Within DFT-HSE06, ordered In$_{0.5}$Al$_{0.5}$Te (space group I4/mcm, tetragonal) is found to have a V/N of 31 Å3/atom.
molybdenum dinitride (space group Fd$\bar{3}$m, cubic) was studied in r²SCAN+rVV10, where its V/N equals 25 Å3/atom.
Within DFT-r2SCAN, NbMo4As4 (space group I4/m) is found to have a V/N of 17 Å3/atom.
V$_2$MoC$_3$ (space group C2/m, monoclinic) was studied in DFT-r2SCAN, where its V/N equals 9 Å3/atom.
tungstia (space group Pmn2$_1$, orthorhombic) was studied in r²SCAN+U, where its V/N equals 15 Å3/atom. As measured, WO3 (P21/c) has a volume of 13.24 Å³/atom (diffraction).
Cd$_2$Al$_4$Cr$_3$Te$_{12}$ (space group C2/m, monoclinic) was studied in r²SCAN+rVV10, where its V/N equals 31 Å3/atom.
trisodium orthovanadate (space group I$\bar{4}$2m, tetragonal) was studied in DFT-r2SCAN, where its V/N equals 15 Å3/atom.
Within DFT-r2SCAN, BaAgIn4 (space group Cmcm) is found to have a V/N of 27 Å3/atom.
thorium(IV) selenide (space group P$\bar{3}$m1, trigonal) was studied in r²SCAN+rVV10, where its V/N equals 33 Å3/atom. In the lab, ThSe2 (Pnma) shows a volume of 25.41 Å³/atom (diffraction).
Within DFT-r2SCAN, Ni$_7$Si (space group Fm$\bar{3}$m, cubic) is found to have a V/N of 10 Å3/atom.
HfZnAsN (space group R$\bar{3}$m, rhombohedral) was studied in DFT-r2SCAN, where its V/N equals 16 Å3/atom.
KNaAl2Te2S2 (space group P4212) was studied in r²SCAN+rVV10, where its V/N equals 26 Å3/atom.